PBEsol predicts that Ga$_2$InSr$_6$Si$_3$ [C2] has a volume of 29 Å3/atom. HSE06 predicts that alpha′-Ag3In [Pm-3m] has a volume of 19 Å3/atom. Measurements on it find a volume of 17.79 Å³/atom (diffraction). MS0 gives InRbGeBr$_6$ [P312] a volume of 37 Å3/atom. r2SCAN gives BiK$_2$Cs [Fm$\bar{3}$m] a volume of 42 Å3/atom. PBEsol predicts that WCu2Al [P4/mmm] has a volume of 13 Å3/atom. r2SCAN predicts that FeVNb$_2$Ti$_2$ [C2/m] has a volume of 16 Å3/atom. r2SCAN predicts that GaIn$_4$As$_4$Sb [I$\bar{4}$m2] (+0.75% equibiaxial strain in (001)) has a volume of 29 Å3/atom. LDA predicts that AgKTe [P$\bar{6}$m2] has a volume of 29 Å3/atom. HSE06 predicts that NaRbK2OI2 [I4mm] has a volume of 35 Å3/atom. AM05 gives BiCa$_2$IO$_6$ [R3] (remark: doubtful: it relaxed to a cell whose proportions differ from the given one's by over 8%) a volume of 15 Å3/atom. HSE03 gives Sn$_2$MoHfS$_8$ [C2/m] (at 1 GPa) a volume of 23 Å3/atom. rVV10 predicts that Sn2PtSSe5 [P3m1] (at 6 GPa) has a volume of 22 Å3/atom. LDA gives GaNH$_2$ [P3m1] a volume of 10 Å3/atom. r²SCAN+rVV10 gives CdAg$_2$SiO$_4$ [I$\bar{4}$2m] a volume of 14 Å3/atom. rev-vdW-DF2 predicts that PdTiGe [P$\bar{6}$2m] has a volume of 16 Å3/atom. Experimentally, PdTiGe (P-62m) has a volume of 15.52 Å³/atom (293 K, diffraction). PBEsol predicts that Ca2CuZn3 [R-3m] has a volume of 18 Å3/atom. LDA gives In3AlAs2Sb2 [Cmm2] a volume of 29 Å3/atom. HISS predicts that In$_2$ZnGeN$_4$ [I$\bar{4}$2m] has a volume of 13 Å3/atom. PBEsol+D3 predicts that B$_2$AsSb [R3m] (+0.8% equibiaxial strain in (0001)) has a volume of 16 Å3/atom. PET-OMAD-S (machine-learned potential) predicts that rutile SnO$_2$ [P4$_2$/mnm] has a volume of 12 Å3/atom. As measured, it has a volume of 11.91 Å³/atom (diffraction). r²SCAN+D3(BJ) predicts that RhAsSe [P213] (at 20 GPa) has a volume of 16 Å3/atom. r²SCAN+D3(BJ)-ATM gives MgCaBa [I4mm] (+1% equibiaxial strain in (110)) a volume of 42 Å3/atom. r²SCAN+rVV10 predicts that hexagonal BN (-1.2% equibiaxial strain in (0001)) has a volume of 9 Å3/atom. Experimentally, unstrained BN (P63/mmc) has a volume of 9.04 Å³/atom (diffraction). r2SCAN predicts that MoNbCN [P$\bar{6}$m2] has a volume of 11 Å3/atom. HSE06 gives V3Ta2WC6 [P4mm] a volume of 10 Å3/atom. PBEsol gives CdHf$_5$ [P4/mmm] a volume of 21 Å3/atom. PET-OMat-S (machine-learned potential) gives Mg$_2$SeTe [R3m] (-1.2% equibiaxial strain in (0001)) a volume of 30 Å3/atom. r2SCAN gives Al4GaN5 [Immm] a volume of 8 Å3/atom. LDA predicts that Fe$_2$Si [P$\bar{3}$m1] has a volume of 10 Å3/atom. LDA predicts that PtRuZrSc [F$\bar{4}$3m] has a volume of 17 Å3/atom. r²SCAN+D4 gives Al$_5$N$_2$P$_2$As [Imm2] a volume of 16 Å3/atom. HSE06 predicts that Fe3PdB2 [Fmm2] has a volume of 10 Å3/atom.